rhombohedral Sc2NiFeO6 in R3, No. 146
functional: rev-vdW-DF2+U
mean density of states in a window of roughly ±0.2 eV centred on EF: 0.495 states/eV per atom
degree of spin polarisation around EF: 80.89 %
largest local magnetic moment (spin contribution): 3.956 μ_B

tetragonal Au4NCl in I-4m2, No. 119, P = 8 GPa
functional: PBEsol
mean density of states in a window of roughly ±0.2 eV centred on EF: 0.220 states/eV per atom

orthorhombic PbNi2O3 in Cmmm, No. 65, P = 4 GPa
functional: LDA
mean density of states in a window of roughly ±0.2 eV centred on EF: 0.673 states/eV per atom
degree of spin polarisation around EF: -20.89 %
largest local magnetic moment (spin contribution): 0.166 μ_B

monoclinic Pt3NiGeSi3 in Pm, No. 6, P = 12 GPa
functional: PBE
mean density of states in a window of roughly ±0.2 eV centred on EF: 0.252 states/eV per atom

CdI2-type platinum diselenide, -3% equibiaxial strain in (0001)
functional: PBE+D3(BJ)
mean density of states in a window of roughly ±0.2 eV centred on EF: 0.240 states/eV per atom
strain-induced change in total energy: 21.93 meV/atom
average in-plane stress (σxx + σyy)/2 (tensile > 0): -5.897 GPa

tetragonal FeCo2Ni in P4/mmm, No. 123, -1% equibiaxial strain in (100)
functional: revTPSS
mean density of states in a window of roughly ±0.2 eV centred on EF: 0.809 states/eV per atom
mean Fermi speed: 3.403 10⁵ m/s
degree of spin polarisation around EF: -62.16 %
largest local magnetic moment (spin contribution): 2.637 μ_B

tetragonal copper dialuminide in I4/mmm, No. 139, in the RuAl2 lattice
functional: PBE+SOC
mean density of states in a window of roughly ±0.2 eV centred on EF: 0.410 states/eV per atom
mean Fermi speed: 9.980 10⁵ m/s

rhombohedral CoFe in R-3m, No. 166
functional: PBEsol
remark: doubtful
mean density of states in a window of roughly ±0.2 eV centred on EF: 1.340 states/eV per atom
degree of spin polarisation around EF: -22.06 %

monoclinic NbSnS2Se2 in Cm, No. 8, shear strain of +5.4% between the [010] and [100] directions
functional: r2SCAN+D3(BJ)
mean density of states in a window of roughly ±0.2 eV centred on EF: 0.375 states/eV per atom
strain-induced change in total energy: 4.438 meV/atom
shear component of the stress tensor: 1.080 GPa

tetragonal Ti2Ru3RhAl2 in P4/mmm, No. 123, +1% equibiaxial strain in (001)
functional: SCAN
mean density of states in a window of roughly ±0.2 eV centred on EF: 0.316 states/eV per atom

monoclinic NiAl7 in C2/m, No. 12, biaxially strained by -2.25% in the (001) plane, cell otherwise fixed
functional: r2SCAN
remark: doubtful: the k-mesh, or the interpolation on it, may be too coarse
mean density of states in a window of roughly ±0.2 eV centred on EF: 0.369 states/eV per atom

monoclinic ordered NbAs0.25P0.75 in C2, No. 5
functional: PBEsol+SOC
remark: doubtful
mean density of states in a window of roughly ±0.2 eV centred on EF: 0.127 states/eV per atom

Sb in Pm-3m, at 4.5 GPa
functional: rSCAN
mean density of states in a window of roughly ±0.2 eV centred on EF: 0.442 states/eV per atom
mean Fermi speed: 16.48 10⁵ m/s

trigonal PdNi3Si2 in P-3m1, No. 164
functional: optB86b-vdW
mean density of states in a window of roughly ±0.2 eV centred on EF: 0.551 states/eV per atom

hexagonal Mg2AsTe2 in P6_3/mmc, No. 194
functional: PBE
mean density of states in a window of roughly ±0.2 eV centred on EF: 0.674 states/eV per atom

cubic CuCd in Pm-3m, No. 221
functional: r2SCAN
mean density of states in a window of roughly ±0.2 eV centred on EF: 0.249 states/eV per atom
mean Fermi speed: 14.54 10⁵ m/s

monoclinic Ti5CN4 in C2/m, No. 12, shear strain of +0.75% between the [001] and [010] directions
functional: LAK
mean density of states in a window of roughly ±0.2 eV centred on EF: 0.348 states/eV per atom

hexagonal ordered Ta0.4Nb0.6N in P-6m2, No. 187, -1.5% equibiaxial strain in (0001)
functional: PW91
remark: doubtful
mean density of states in a window of roughly ±0.2 eV centred on EF: 0.070 states/eV per atom

cubic CuPt7 in Fm-3m, No. 225
functional: PBE
mean density of states in a window of roughly ±0.2 eV centred on EF: 1.181 states/eV per atom

Fe2CoPt in R3m
functional: WC
mean density of states in a window of roughly ±0.2 eV centred on EF: 0.897 states/eV per atom
mean Fermi speed: 3.084 10⁵ m/s
degree of spin polarisation around EF: -59.17 %
largest local magnetic moment (spin contribution): 2.813 μ_B

hexagonal TaMn2B6 in P6/mmm, No. 191
functional: PBEsol
mean density of states in a window of roughly ±0.2 eV centred on EF: 0.291 states/eV per atom
degree of spin polarisation around EF: -32.46 %
largest local magnetic moment (spin contribution): 1.684 μ_B

monoclinic PtNiGeSi in P2_1/m, No. 11, shear strain of +4.5% between the [001] and [010] directions
functional: optB88-vdW
mean density of states in a window of roughly ±0.2 eV centred on EF: 0.370 states/eV per atom

Co2FeAl in P4/mmm
functional: PBEsol
remark: doubtful
mean density of states in a window of roughly ±0.2 eV centred on EF: 0.349 states/eV per atom
degree of spin polarisation around EF: 12.59 %

cubic perovskite SRO, P = 10 GPa
functional: r2SCAN
mean density of states in a window of roughly ±0.2 eV centred on EF: 0.228 states/eV per atom
degree of spin polarisation around EF: -64.96 %
largest local magnetic moment (spin contribution): 1.436 μ_B
observed: SrRuO3 (Pnma) at ambient pressure: ordered moment = 1.4 μB (for Ru, neutron powder diffraction)

trigonal Ag2PbSnO4 in P-3m1, No. 164, P = 4 GPa
functional: PBEsol
mean density of states in a window of roughly ±0.2 eV centred on EF: 0.311 states/eV per atom

rhombohedral Li2Cd2NP in R3m, No. 160, in the Li2Mg2NP lattice
functional: PBEsol
mean density of states in a window of roughly ±0.2 eV centred on EF: 0.047 states/eV per atom

tetragonal SiGa in I-4m2, No. 119
functional: SCAN
mean density of states in a window of roughly ±0.2 eV centred on EF: 0.401 states/eV per atom
mean Fermi speed: 12.19 10⁵ m/s

hexagonal Sc2AgGeN4 in P-6m2, No. 187, shear strain of +2.25% between the [0001] and [11-20] directions
functional: r2SCAN
remark: doubtful
mean density of states in a window of roughly ±0.2 eV centred on EF: 0.173 states/eV per atom

monoclinic tungsten diarsenide in C2/m, No. 12, +3% strain along the [100] axis, no transverse cell relaxation
functional: r2SCAN
mean density of states in a window of roughly ±0.2 eV centred on EF: 0.419 states/eV per atom

Ti2CO in R-3m, +1% biaxial strain in the (11-20) plane
functional: LAK
mean density of states in a window of roughly ±0.2 eV centred on EF: 0.402 states/eV per atom

tetragonal BaSrRu2O6 in P4/mmm, No. 123
functional: PBE
mean density of states in a window of roughly ±0.2 eV centred on EF: 0.473 states/eV per atom
degree of spin polarisation around EF: -2.16 %

W2Mo in P-3m1, +1.5% biaxial strain in the (0001) plane, other dimensions held
functional: PBE
mean density of states in a window of roughly ±0.2 eV centred on EF: 0.506 states/eV per atom
mean Fermi speed: 7.612 10⁵ m/s